DFT results

| formula | space group | case | functional | remark | result | lab value |
|---|---|---|---|---|---|---|
| InAlN$_2$ | Pmn2$_1$ | at 1.5 GPa | PBE | - | volume 13.0 Å³ per atom | - |
| Mn$_3$GaN | P4/mmm | -1.5% equibiaxial strain in (001) | PBEsol | not the ground state | strain normal to the (001) plane 0.706 % | - |
| alpha-quartz SiO$_2$ | P3$_2$21 | - | PBE0@PBE | - | computed smallest direct gap 8.603 eV | SiO2 (P42/mnm): optical gap 8.75 eV (single crystal, 290 K, optical absorption threshold) |
| WS$_2$ | P6$_3$/mmc | +1.5% [1$\bar{1}$00] uniaxial strain | GFN1-xTB (tight binding) | - | hole mass (harmonic mean over directions) 0.619 m_e; energy relative to the unstrained cell 2.246 meV/atom; uniaxial stress, positive in tension 2.775 GPa | WS2 (single-layer 2H, P63/mmc): hole mass 0.45 m_e (monolayer, doped, 85 K, ARPES) |
| TiW | Pm$\bar{3}$m | - | PBEsol | without LO-TO splitting | highest zone-center phonon 247 cm⁻¹ | - |
| BaSrTi$_2$O$_6$ | Amm2 | -3% equibiaxial strain in (001) | PBE | - | longest distance from Ba to its first shell of neighbours 3.166 Å; strain normal to the (001) plane 11.03 % | - |
| ZrSiO$_4$ | F$\bar{4}$3m | - | PBEsol | - | density 2.173 g/cm³; mean distance to the nearest neighbour 1.680 Å; lattice constant a 8.244 Å; mean distance from the Zr site to its 4 nearest neighbours 1.942 Å | ZrSiO4 (α, I41/amd): density 4.7 g/cm³ |
| fcc Pd | - | - | PBE | - | bulk modulus 171 GPa | bulk modulus 180.8 GPa (fcc) |
| LiCrPBr | P3m1 | +1.5% equibiaxial strain in (0001) | HSE06 | - | computed band gap 1.25 eV | - |
| Ge4HfSnO8 | P2/m | - | MACE-MPA-0 (machine-learned potential) | doubtful: it relaxed to a cell whose proportions differ from the given one's by over 8% | bulk modulus 57 GPa | - |
| Ba$_2$ZrTiO$_6$ | Fm$\bar{3}$m | at 7.5 GPa | PBE | - | lattice constant a 8.123 Å; density 6.317 g/cm³; mean distance to the nearest neighbour 2.164 Å; shortest distance from Ti to its first shell of neighbours 1.972 Å; longest distance from Ti to its first shell of neighbours 1.972 Å; change in volume -4.259 % | - |
| Ba$_3$Ca$_3$GaBiO$_2$ | P$\bar{4}$m2 | - | SevenNet-0 (machine-learned potential) | - | volume 28.2 Å³ per atom | - |
| LuYAl2O6 | P4/mmm | - | MACE-MPA-0 (machine-learned potential) | - | lowest optical phonon at the zone centre (negative if imaginary) -94.54 cm⁻¹ | - |
| SnSiGe$_2$ | Pm | Pm atomic arrangement with 44% mixed pairs | PBE | - | volume 25.8 Å³ per atom | - |
| alpha-SnO | - | - | PBEsol+D3(BJ) | - | density of states within about 0.2 eV of the Fermi level 0.082 states/eV per atom | - |
| ZrMoN2 | P-3m1 | - | r2SCAN | doubtful | density of states within about 0.2 eV of the Fermi level 0.291 states/eV per atom | - |